Crystal; Space group; Case; experiment; Functional; Remark; Result
SnSSe; No. 156; (0001)-plane biaxial strain: +1.6%, cell clamped out of plane; SnSSe (alloy, P-3m1): band gap 1.59 eV (nanostructure, diffuse reflectance); r2SCANh; -; calculated band gap 1.25 eV
TiWO5; No. 9; under biaxial strain of +1.6% in the (100) plane; -; PET-MAD-S 1.6 (machine-learned potential); -; "E(ε) − E(0) 3.980 meV atom⁻¹; avg. in-plane stress (+ = tension) 3.409 GPa"
HgIn2As2Br2; C2; +3.38% shear strain between [001] and [010]; -; PBE; -; me* 0.29 m_e
HfNb2CN2; No. 107; -; -; PBE; -; "mean density of states in a window of roughly ±0.2 eV centred on EF 0.304 states/eV per atom; direction-averaged Drude plasma frequency 7.128 eV; bare in-plane plasma frequency ωp,ab 8.639 eV; Drude plasma frequency for light polarized along c 1.786 eV; directionally averaged resistivity–mean free path product 8.278 10⁻¹⁶ Ω m²; bulk resistivity × MFP, basal plane 5.663 10⁻¹⁶ Ω m²"
BeHg3S3Se; No. 160; -; -; PET-OMAD-S (machine-learned potential); -; average volume per atom 23.1 Å3/atom
AuSb2; Pa-3; -; -; r2SCAN; without LO-TO splitting; highest phonon wavenumber at q = 0 (without LO–TO splitting) 164 cm-1
MgMnOS; Cm; +3.6% uniaxial strain along [100]; -; B3LYP; -; total magnetic moment per atom 0.00 μB/atom
CaCd2PSb; No. 156; -; -; PBEsol; -; average volume per atom 24.8 Å3/atom